Calculated properties

trigonal Ti2CrN3 (P-3m1), under +6.75% shear between [1-100] and [0001] / SCAN / total magnetic moment per atom 0.43 μ_B/atom
rhombohedral CdZnSi2O6 (R3), +3% uniaxial deformation along [1-100], cell otherwise fixed / CHGNet 0.3.0 (machine-learned potential) / strain energy 8.414 meV/atom / σ_uniaxial (tensile > 0) 8.112 GPa
LiCuB2C2 (Imm2), -0.8% uniaxial strain along [001] / PET-OMAD-S (machine-learned potential) / average volume per atom 8.1 A^3/atom
Ga3AlN4 (P-43m), -0.8% biaxial strain in the (001) plane / PET-MAD-S 1.6+D3(BJ) (machine-learned potential) / average volume per atom 11.0 A^3/atom
rhombohedral Al2CTe (R3m), under uniaxial strain of -3% in the [1-100] direction / DFT (PBEsol) / calculated E_gap 0.00 eV
orthorhombic ordered Nb0.5Ta0.5 (Cmmm), in the unit cell of NbW / PET-MAD-S 1.6 (machine-learned potential) / incompressibility 144 GPa
rock-salt LiCl (Fm-3m) / PBE0 / calculated E_gap 8.55 eV [experiment: band gap = 9.4 eV]
Pb2CrTaO6 (Fm-3m) / DFT (r2SCAN) / total magnetic moment per atom 0.00 μ_B/atom
hexagonal GeSi2C3 (P63mc) / DFT (r2SCAN) / incompressibility 215 GPa
monoclinic Al3P2As (Cc) / PET-MAD-S 1.6 (machine-learned potential) / ΔH_f -0.69 eV per atom
InSe, nanosheet, in-plane ε_xx = ε_yy = +0.5% / r2SCAN+D4 / E_vac − E_VBM 6.20 eV
MgZnO2 (R-3m), -1% uniaxial strain along [0001] / DFT (PBEsol) / calculated smallest direct gap 2.942 eV [experiment: MgZnO2 (alloy, P63mc): band gap = 4.5 eV (film)]
tetragonal SrO2 (I4/mmm) / r2SCAN+rVV10 / calculated E_gap 3.41 eV
monoclinic Zr2N2O (P21/m), relaxed from P-1 / HSE06+D3(BJ)-ATM / calculated E_gap 2.08 eV
Ni7Al2Ga2 (P-6m2) / DFT (PBE) / ΔH_f -0.37 eV per atom
orthorhombic SrMgCl4 (Cmc21) / SevenNet-0 (machine-learned potential) / ΔH_f -2.19 eV per atom
hexagonal Y5Si3Ge (P63/mcm) / DFT (PBE) / incompressibility 72 GPa
tetragonal CuSiSb2 (P4/mmm), pressurized to 6 GPa / PET-OMAD-S (machine-learned potential) / average volume per atom 18.3 A^3/atom
vacancy-ordered double perovskite Cs2SnCl6 (Fm-3m) / DFT (PBE) / incompressibility 11 GPa
BN (P-6m2) / rev-vdW-DF2 / elastic tensor component C33 36.11 GPa / elastic tensor component C44 6.21 GPa / Poisson's ratio (Hill) 0.220 [experiment: BN (cubic, F-43m): Poisson's ratio = 0.15]
NaCl-type YP / DFT (r2SCAN) / ΔH_f -1.89 eV per atom [experiment: formation enthalpy = -1.6 eV/atom (NaCl type)]
TaVN2 (P-6m2), P-6m2 order with 33% unlike pairs / DFT (PBEsol) / ΔH_f -1.09 eV per atom
HfWO5 (I4mm), at 12 GPa / r2SCAN+rVV10 / calculated E_gap 2.19 eV
rhombohedral Ti2SiN (R-3m), (11-20) biaxial strain, ε = +2.25% / DFT (PBE) / electronic density of states near the Fermi level (within about 0.2 eV) 0.661 states/eV per atom / average v_F 3.913 10⁵ m/s / strain energy 10.95 meV/atom / mean in-plane stress σ_∥ (positive = tensile) 6.276 GPa